AsCa₂Cl (P3m1), V_Ca (q = 0) center (4-fold site), 36-atom supercell, +1.5% in-plane biaxial strain, (0001)-oriented in the ordered crystal's frame / PBE+D4 / largest spin moment on one atom: 0.515 μB
rhombohedral lithium metaniobate (R3c), Mo_Nb center, 1 of 8 replaced / DFT-PBEsol (remark: doubtful) / largest spin moment on one atom: 0.607 μB
ordered GaP₀.₇₅As₀.₂₅ (Amm2), V_Ga (q = 0) center (next to 4 P), supercell size: 32 atoms / DFT-PBE / largest spin moment on one atom: 0.095 μB
hexagonal perovskite rubidium nickel trichloride / DFT-PBEsol / largest spin moment on one atom: 1.411 μB; vs lab value: ordered moment 1.3 μB (for Ni, neutron diffraction)